GGA-PBEsol gives L12 TiCo3 in Pm-3m, No. 221 an average volume per atom of 11.1 Å^3/atom. In experiments on it, the volume is 11.80 Å³/atom (diffraction).

PBE+D4 gives the O_i^{×} defect in magnesium zinc telluride (MgZn2Te3) in P3m1, No. 156 (24-atom cell, μi = μi(pure element)) (remark: doubtful: it includes the strain energy of another functional's geometry) a defect formation energy of -1.38 eV.